Calculations on C₁₀H₆Tl₂F₄N₄ (C2/m) (at 3 GPa) with DD-r²SCANH yield a theoretical smallest direct gap of 3.828 eV.

Calculations on HgGaBr₄ (P-1) with DFT (LDA) yield a theoretical smallest direct gap of 2.418 eV.

Calculations on Sr₃TaN₃ (Cmcm) with DFT-r2SCAN yield a theoretical smallest direct gap of 1.471 eV.

Calculations on Sr₄Ca₂SnGeS₈ (C2/m) with GLLB-SC yield a theoretical smallest direct gap of 3.128 eV.

With DFT-HSE06, we obtain for InGaAl₆As₈ (Cm) a theoretical smallest direct gap of 1.925 eV.

With MS2, we obtain for Ruddlesden–Popper K₂SrTa₂O₇ a theoretical smallest direct gap of 2.724 eV.

With r²SCAN+rVV10, we obtain for CS2 (P42/mnm) (+2.25% biaxial strain in the (001) plane) a theoretical smallest direct gap of 3.216 eV.

With DFT-r2SCAN, we obtain for silver aluminium oxide (P6₃/mmc) a theoretical smallest direct gap of 3.014 eV.

Calculations on 2H delafossite copper aluminum dioxide (+0.8% uniaxial strain along [11-20]) with DFT-HSE06 yield a theoretical smallest direct gap of 3.979 eV, an energy relative to the unstrained cell of 0.522 meV/atom and a uniaxial stress, positive in tension of 2.169 GPa.

With DFT-PBEsol, we obtain for ordered Sn₀.₅Ge₀.₅O₂ (Cmmm) a theoretical smallest direct gap of 0.929 eV.

Calculations on Zn2Sn2P3Sb (C2) with DFT-HSE06 yield a theoretical smallest direct gap of 1.027 eV.

With DFT-HSE06, we obtain for stannite Cu2CdGeSe4 (I-42m) (+1% biaxial strain in the (001) plane) a theoretical smallest direct gap of 0.784 eV. As measured, unstrained Cu2CdGeSe4 (α, stannite type, I-42m) has a band gap of 1.29 eV.

Calculations on C₆H₁₂S₂ (P-1) (at 0.5 GPa) with GW (G0W0@HSE06) yield a theoretical smallest direct gap of 5.298 eV.

Calculations on C₈H₆N₂O₂Se₄ (P-1) (+0.8% biaxial strain in the (100) plane) with N12-SX yield a theoretical smallest direct gap of 1.372 eV.

Calculations on MgTl₂CdF₆ (P4/mmm) (at 3 GPa) with M06-HF yield a theoretical smallest direct gap of 11.68 eV.

Calculations on Bi4Te4SeS (P2/m) (-1.5% uniaxial strain along [010]) with PBEsol0 yield a theoretical smallest direct gap of 1.419 eV.

With DFT-HSE06, we obtain for Mg₂AgAlTe₄ (I-42m) a theoretical smallest direct gap of 2.630 eV.

With optB86b-vdW, we obtain for ordered W₀.₇₅Mo₀.₂₅S₂ (Imm2) (at 8 GPa) a theoretical smallest direct gap of 1.436 eV. As measured, W0.75Mo0.25S2 (alloy, P63/mmc) has an optical gap of 1.9 eV (1 layer, reflectance contrast at room temperature).

Calculations on rutile (titanium(IV) oxide) with DFT-PBEsol yield a theoretical smallest direct gap of 1.869 eV. Experiment gives TiO2 (P42/mnm) a smallest direct gap of 3.2 eV (rutile).

With HSE06+D3(BJ), we obtain for C₆H₁₆ClN (P31c) (at 0.5 GPa) a theoretical smallest direct gap of 7.563 eV.

With DFT-HSE06, we obtain for La₃Y₂ScO₉ (P3m1) a theoretical smallest direct gap of 4.955 eV.

With GW (G0W0@r²SCAN), we obtain for ordered AlCl₀.₅Br₂.₅ (Pm) (remark: doubtful: differences from other cells or methods may come from unequal k-meshes, smearings or other settings) a theoretical smallest direct gap of 7.217 eV.

Calculations on CuAgGeS3 (Cm) (-2.25% biaxial strain in the (001) plane) with DFT-HSE06 yield a theoretical smallest direct gap of 0.793 eV.

Calculations on AgCuCdSiS₄ (I-4) with r²SCAN0 (remark: doubtful: the cell isn't fully relaxed) yield a theoretical smallest direct gap of 3.131 eV.